First-principles data

Crystal  Symmetry  observed  Functional  Result
B2 ScAg  Pm-3m  -  DFT-PBEsol  isochoric thermal pressure coefficient γ_V at 300 K calculated with PBEsol 3.76 MPa/K; abs((∂p/∂T)_V) (PBEsol, 300 K) 3.76 MPa/K
MnP-type PdGe  -  volume = 15.75 Å³/atom (diffraction)  PBEsol, at 300 K with vibrations  finite-temperature volume V at 300 K (DFT-PBEsol, vibrations included) 16.01 Å^3/atom
Ga2 S1 Se1  P6_3mc  -  rev-vdW-DF2  ρ 4.42 g/cm3; energy above the lowest-energy combination of other phases 11 meV/atom
Ga1 Nb1 O6 Sr2  I4/m  -  DFT (r2SCAN)  heat of formation -2.98 eV per atom